HfTi2PbO6 (space group P4/mmm, tetragonal) by PBE -> shear modulus (Hill average) 32.18 GPa, Young's modulus (Hill average) 90.54 GPa, elastic constant C11 242.7 GPa, elastic constant C12 80.58 GPa, elastic constant C13 147.5 GPa, elastic constant C33 247.0 GPa
HfGeSiN4 (space group Cm, monoclinic), -2.4% biaxial strain parallel to (001) by PBE -> longest distance from Hf to its first shell of neighbours 2.227 Å, strain normal to the (001) plane 1.708 %
Sn4C3Ge (space group Pmm2, orthorhombic) by rev-vdW-DF2 -> density 6.331 g/cm³, mean distance to the nearest neighbour 2.250 Å, lattice constant a 3.032 Å, lattice constant b 3.498 Å, lattice constant c 14.43 Å, mean distance from the Sn site to its first shell of neighbours 2.375 Å
PbSi7 (space group R3m, rhombohedral) by PET-OMat-S (machine-learned potential) (remark: without LO-TO splitting) -> highest zone-center phonon 482 cm-1
NbLiS3 (space group R3c, rhombohedral), -4.5% biaxial strain parallel to (0001) by PBE (remark: doubtful) -> electron effective mass 0.95 m_e
NaIn (space group R-3m) by PBE -> density 4.107 g/cm³, mean distance to the nearest neighbour 3.370 Å, lattice constant a 3.437 Å, lattice constant c 16.34 Å, shortest distance from In to another atom 3.370 Å [measured: NaIn (B32, Fd-3m): density = 4.7 g/cm³]
ordered GaP0.75As0.25 (space group P-4m2, tetragonal), (001) biaxial strain, ε∥ = -2.4%, ε⊥ = 0 by HSE06@PBE -> computed band gap 1.8 eV [measured: GaP0.75As0.25 (alloy, F-43m): band gap = 2.12 eV (300 K, indirect, single-crystal epitaxial film, optical measurement)]
double perovskite RuLuBa2O6 by PBE (remark: not the ground state; doubtful: so small a gap may close between the k-points) -> computed band gap 0.1 eV
Ce2SbO2 (space group I4/mmm) by PBEsol -> formation energy -2.7 eV/atom
PbMgBr2I2 (space group Pmm2) by PBE+D3(BJ) -> volume 39 Å³/atom
GdP (space group Fm-3m) by LDA (VWN) -> computed band gap 0.0 eV
AlZr6SiC4 (space group P-6m2, hexagonal) by PBEsol -> volume 15 Å³/atom
Ge5Sn7 (space group P3m1) by PBE -> volume 31 Å³/atom
Hf3TiS8 (space group P-3m1) by HSE06 -> computed smallest direct gap 1.269 eV
Hf3Zr5N8 (space group P-6m2), P-6m2 order with 38% unlike pairs by revTPSS -> density of states within about 0.4 eV of the Fermi level 0.256 states/eV per atom
Pb3Sn2CGe4 (space group R3m, rhombohedral) by PBEsol -> density of states within about 0.2 eV of the Fermi level 0.184 states/eV per atom
GeSiO3 (space group Pm-3m, cubic) by revPBE -> Poisson's ratio (Hill average) 0.246, longitudinal speed of sound in a polycrystal 8.329 km/s, transverse speed of sound in a polycrystal 4.836 km/s, elastic Debye temperature 751.8 K
VSe (space group Fm-3m, cubic) by LDA (remark: not the ground state) -> magnetic moment 1.3 μB/atom
IrNiSi4 (space group R-3m), at 2.5 GPa by PET-OMAD-S (machine-learned potential) -> volume 14 Å³/atom
CrNaSe2 (space group R-3m, rhombohedral), uniaxial [1-100] strain of +0.75% by MACE-MPA-0 (machine-learned potential) -> volume 21 Å³/atom [measured: unstrained CrNaSe2 (R-3m): volume = 20.50 Å³/atom (300 K, diffraction)]
RhLaAs (space group I41md, tetragonal), uniaxial [110] strain of +1.5% by r2SCAN -> computed band gap 0.0 eV
ZrAl2SrO6 (space group P4/mmm, tetragonal), at 8 GPa by r2SCAN -> electron effective mass 0.62 m_e
Si3CSn2 (space group P3m1, trigonal), +3% biaxial strain parallel to (0001) by PET-OMat-S (machine-learned potential) -> energy relative to the unstrained cell 17.13 meV/atom, mean in-plane stress, positive in tension 4.190 GPa
ZrTi3O8 (space group C2/m) by PBE -> volume 11 Å³/atom